DFT results

## orthorhombic CoFe₁₀Mn₂Ni (space group No. 38)
MEAM (force field) results
mean atomic volume: 11.8 Å³/atom

## monoclinic CuGeNiZn₂ (space group No. 10)
r2SCAN+rVV10 results
DOS within ~0.4 eV of E_F: 0.264 states/eV per atom

## (1 1 0) cubic HHfN surface (space group No. 216), d_slab = 7.0 Å
HSE06 results
calculated VBM–CBM gap: 2.81 eV

## monoclinic Ga₂In₂SSe₃ (space group No. 6)
PET-OMat-S+D3(BJ) (machine-learned potential) results
enthalpy of formation: -0.54 eV per atom

## wolframite-type MgWO4 (space group P2/c)
PBEsol results
mean atomic volume: 11.0 Å³/atom
measured: volume = 11.00 Å³/atom (diffraction)

## (1 0 0) monoclinic Cu₇Pd₃ surface (space group No. 12), d_slab = 12.9 Å
HISS results
work function: 4.36 eV

## (0 1 0) orthorhombic InZr₅ surface (space group No. 65), d_slab = 20.4 Å
vdW-DF3-opt2 results
work function: 4.18 eV

## (0 0 1) low-cristobalite BeF₂ surface, d_slab = 8.3 Å
TPSS results
IP: 9.46 eV

## (112̄0) rhombohedral Hg₂MgTe₅Zn₂ surface (space group No. 160), d_slab = 6.7 Å
HSE06 results
calculated VBM–CBM gap: 2.05 eV

## monoclinic BiSbSc₂Te₆ (space group No. 8), neutral vacant tellurium site (VTe) (site 4 of 6), simulation box of 30 atoms
SCAN+rVV10 results
calculated widest band gap in the vicinity of the Fermi level: 0.695 eV
calculated electronic gap between occupied and empty levels: 0.695 eV

## tetragonal Al₃Ru₂ (space group No. 139), copper atom occupying a ruthenium lattice site (CuRu), site fraction 1/10
PBEsol results
DOS within ~0.4 eV of E_F: 0.290 states/eV per atom

## rhombohedral BaO₃Ti (space group No. 160), cobalt atom occupying a titanium lattice site (CoTi), site fraction 1/9
HISS results
calculated electronic gap between occupied and empty levels: 2.572 eV
net spin magnetization integrated over the cell: 5 μB
largest atomic spin magnetic moment: 3.308 μB

## Cr4AuGeC2 (space group P-6m2), (11-20) surface, 7.2 Å film
r²SCAN results
remark: doubtful
net magnetization: 0.83 μB per atom

## (1 0 0) orthorhombic Cd₃Mg₂STe₄ surface (space group No. 44), d_slab = 6.7 Å
PBEsol results
conduction band minimum below the vacuum level: 3.61 eV

## monoclinic Ag₂AuCu₃Zn₈ (space group No. 6)
PBEsol results
DOS within ~0.4 eV of E_F: 0.236 states/eV per atom

## monoclinic CaMgO₈Y₂ (space group No. 8)
PBEsol results
enthalpy of formation: -2.38 eV per atom

## ZrMnIr (space group C2/m)
r²SCAN results
DOS within ~0.4 eV of E_F: 0.783 states/eV per atom
spin polarisation in the vicinity of the Fermi level: -0.01 %
largest atomic spin magnetic moment: 3.022 μB

## (1 0 0) orthorhombic BaO₆Ru₂ surface (space group No. 55), d_slab = 12.0 Å
optB86b-vdW results
work function: 4.80 eV

## monoclinic MoNbSe₆W (space group No. 8)
r2SCAN+D3(BJ) results
average interlayer distance d: 6.378 Å

## Al₃CuFe₂, (110) thin film, thickness t ≈ 8 Å
PBEsol+DMFT results
largest local d moment surviving at long times in the paramagnet: 1.348 μB
instantaneous d-shell moment (maximum over sites): 2.050 μB
mass enhancement m*/m: 2.326

## monoclinic Al₃Ga₅N₄P₄ (space group No. 6), neutral vacant phosphorus site (VP) (site 4 of 4), simulation box of 32 atoms
r²SCAN results
average outward relaxation of the first-neighbor shell around the defect: -0.077 Å
maximum host-atom displacement Δr_max: 0.559 Å

## LaIrSn (space group P-62m), (10-10) surface, 19.3 Å film
PBEsol results
DOS within ~0.2 eV of E_F: 0.700 states/eV per atom

## (1 0 0) tetragonal Co₂NiW surface (space group No. 119), d_slab = 3.5 Å
HSE06 results
calculated VBM–CBM gap: 0.00 eV

## tetragonal HfN₃Y₂ (space group No. 139)
PBEsol results
remark: without LO-TO splitting
ω_max(Γ): 560 1/cm

## PbSnS2 (space group P3m1), neutral H interstitial, 36-atom cell, from the pure elements
r2SCAN+rVV10 results
E_f: 1.17 eV

## orthorhombic CrMo₂Pd₄Pt₄W (space group No. 25)
PBEsol results
density: 15.59 g/cm³
average nearest-neighbor distance ⟨d_NN⟩: 2.694 Å
cell parameter a: 2.737 Å
lattice parameter b: 3.885 Å
unit-cell parameter c: 16.37 Å
mean nearest-neighbour (NN) distance of tungsten for a coordination number of 12: 2.738 Å

## monoclinic AlCsTe₂ (space group No. 15)
r²SCAN results
effective mass of electrons: 0.70 mₑ

## orthorhombic GaSi₂Ta₅ (space group No. 69), zinc atom occupying a gallium lattice site (ZnGa), site fraction 1/4
N12 results
DOS within ~0.4 eV of E_F: 0.317 states/eV per atom

## (0 1 0) monoclinic Cd₂P₄Sr₃ surface (space group No. 12), d_slab = 8.6 Å
PBEsol results
conduction band minimum below the vacuum level: 3.01 eV

## (101̄0) rhombohedral CdCl₆Rb₂Sn surface (space group No. 148), d_slab = 6.6 Å
r2SCAN+rVV10 results
conduction band minimum below the vacuum level: 2.85 eV

## triclinic Cl₅InLa₄ (space group No. 2), selenium atom occupying a chlorine lattice site (SeCl) (site 2 of 3), site fraction 1/20
HSE06 results
energy of substitution: -0.73 eV

## tetragonal Al₂Mo₂Ti (space group No. 127)
r2SCAN+SOC results
mean atomic volume: 15.5 Å³/atom